Calculated properties

Crystal, Space group, Case, Theory, Result, measured
BaSr2SiO, Imma, -, DFT-r2SCAN, ΔE_f -1.43 eV per atom, -
K3SrB5O10, P-1, -, r2SCAN+rVV10, frequency of the softest optical mode at the Brillouin-zone center 44 1/cm; maximum zone-center phonon frequency with LO-TO splitting 1508 1/cm, -
WReFe, P3m1, -, DFT-r2SCAN, r.m.s. velocity on the Fermi surface 6.53 10⁵ m/s; majority-minus-minority spin difference in the squared Drude plasma frequency Δ(ω_p²) -4.2 eV², -
K2GeF6, P63mc, -, DFT-r2SCAN, bulk modulus K 29 GPa, -
Ti3ON, R3m, -, DFT-r2SCAN, total magnetic moment per atom 0.00 μB per atom, -
Zr3PdPt2Sn3, P3m1, -, DFT-HSE06, computed VBM–CBM gap 1.09 eV, -
Na2Ca2NCl3, R-3m, -, DFT-r2SCAN, ρ 2.55 g/cm³; energy above the convex hull of competing phases 18 meV atom⁻¹; cohesive energy 3.82 eV per atom, -
IrGa2, Cmcm, -, DFT-r2SCAN, ρ 12.00 g/cm³; energy above the convex hull of competing phases -2 meV atom⁻¹; cohesive energy 4.77 eV per atom; Fermi-level density of states 0.17 per eV per atom, -
BaCO3, P6322, -, DFT-r2SCAN, ρ 3.85 g/cm³; cohesive energy 6.02 eV per atom, BaCO3 (Pnma): density = 4.308 g/cm³
Ca2BeSi3N6, P1, wavelength: 1064, "crystal optics for second-harmonic generation (PBE's bands, shifted to HSE06's gap)", birefringence value (Δn) at λ = 1064 nm 0.054; minimum phase-matchable second-harmonic wavelength λ_SH 472 nm, -
2H-YCuO2, P63/mmc, -, r2SCAN+rVV10, total magnetic moment per atom 0.00 μB per atom, -
Pd3Pt5, Cmcm, NM calculation, DFT-r2SCAN, ρ 17.58 g/cm³; cohesive energy 5.07 eV per atom; Fermi-level density of states 1.858 per eV per atom, -
NaSbSe2, C2/c, -, "r2SCAN+rVV10, averaged at 300 K", average hole effective mass 0.29 m0, -
β-CdC2O4, -, -, r2SCAN+D4, atomic volume 11.6 Å3/atom, "volume = 11.66 Å³/atom (293 K, diffraction)"
TlZnMoO4(OH), P3_1, -, DD-r2SCANH with spin-orbit coupling, computed VBM–CBM gap 5.20 eV, -
MgAuIn, F-43m, compare: mixture, DFT-PBEsol, volume V from the PBE functional revised for solids (PBEsol) 22.12 Å3/atom; E_form at the PBEsol level -0.407 eV per atom, -